DFT results

Within DFT (PBEsol), C4N4PbS4Sr (C2) is found to have a bulk modulus of 28 GPa.
O4Sn3Zn (Amm2) (-3% equibiaxial strain in (001)) was studied in rVV10 (remark: without LO-TO splitting), where its ω_max(Γ) equals 524 1/cm.
Within DFT (PBEsol), BiCoS (Pmn21) is found to have an average volume per atom of 18 A^3/atom.
Within SCAN+rVV10, InRe (P6/mmm) is found to have a DOS near E_F (about ±0.2 eV) of 0.335 states/eV per atom.
Measurements on unstrained CeO2 (fluorite, Fm-3m) find a band gap of 3.23 eV (diffuse reflectance). Within HSE06 hybrid DFT, ceria (CeO2) (-4.5% equibiaxial strain in (110)) is found to have a calculated E_g of 3.6 eV.
Al4AsP3 (Amm2) was studied in GFN1-xTB (tight binding), where its Debye temperature from elastic constants equals 437.0 K.
Within r2SCAN meta-GGA, Al2HfO6Zn (R3) is found to have a ΔE_f of -3.0 eV per atom.
Within WC, Pd9Al2Cd (P-3m1) (on the lattice of Pd9CdIn2) is found to have a calculated E_g of 0.0 eV.
Within r²SCAN+SOC, Cs3F6Sc (I4/m) is found to have a calculated E_g of 7.2 eV.
MoS2 (P63mc) was studied in r²SCAN+rVV10, where its wavenumber of the lowest-lying optical phonon at the Brillouin zone centre (negative if imaginary) equals 35.90 1/cm.
Experimentally, CSi (24-layer polytype, R3m) at ambient pressure has a volume of 10.37 Å³/atom (diffraction). CSi (I212121) (at 20 gigapascals) was studied in non-SCC DFTB (tight binding), where its average volume per atom equals 11 A^3/atom.
Within DFT-LDA, CPbSi6 (P-42m) is found to have an average volume per atom of 18 A^3/atom.
Ba2Bi2O2Te3 (C2/m) was studied in DFT (PBEsol) (remark: doubtful), where its directionally averaged hole effective mass (harmonic mean) equals 0.315 m_e.
Within DFT (PBEsol), GeHfY (P4/nmm) is found to have a resistivity ρ at 300 K of 56 uOhm cm.
Within SevenNet-0+D3(BJ) (machine-learned potential), Ag2SnS2Te (Cmc21) is found to have a bulk modulus of 51 GPa.
Zr2CN (R-3m) was studied in DFT-LDA, where its DOS near E_F (about ±0.2 eV) equals 0.251 states/eV per atom and its average band velocity magnitude at E_F equals 8.263 10⁵ m/s.
Experiment gives FeO3V (phase not stated) a saturation moment per atom of 0.03 μB (4.2 K, at 11 kG, weak net moment, vibrating coil magnetometer). FeO3V (R3c) was studied in HSE03, where its net magnetization equals 1.4 μ_B/atom.
Within HSE06 hybrid DFT, CdHgS2 (P-4m2) (at 4 GPa) (remark: without LO-TO splitting) is found to have an ω_max(Γ) of 306 1/cm.
NiAu5 (Cmmm) was studied in DFT (PBEsol), where its DOS near E_F (about ±0.2 eV) equals 0.457 states/eV per atom, its shear modulus (VRH average) equals 27.01 GPa, its Young's modulus (Voigt–Reuss–Hill average) equals 77.16 GPa, its Poisson's ratio (Voigt–Reuss–Hill average) equals 0.429, its polycrystalline longitudinal sound velocity equals 3.455 km/s and its aggregate shear-wave velocity V_S equals 1.221 km/s.
Within HSE06 hybrid DFT, B2 CuTi (remark: doubtful: a missing or small moment may come from starting with too little spin, or none) is found to have a DOS near E_F (about ±0.2 eV) of 1.583 states/eV per atom and an average band velocity magnitude at E_F of 2.316 10⁵ m/s.
Ba3Nb2O9Sr (P-3m1) was studied in HSE06 hybrid DFT, where its ΔE_f equals -3.0 eV per atom.
As measured, unstrained Cl6Rb2Sn (Fm-3m) has a highest zone-centre phonon of 318.2 cm⁻¹ (single crystal, 295 K, Raman). vacancy-ordered double perovskite Cl6Rb2Sn (Fm-3m) (under uniaxial strain of +2% in the [001] direction) was studied in r2SCAN meta-GGA (remark: without LO-TO splitting), where its ω_max(Γ) equals 307 1/cm.
AsISe (P3m1) was studied in rev-vdW-DF2 (remark: without LO-TO splitting), where its ω_max(Γ) equals 231 1/cm.
Within r2SCAN meta-GGA, Br6Mo (R-3) (at 8 gigapascals) is found to have a calculated E_g of 0.0 eV.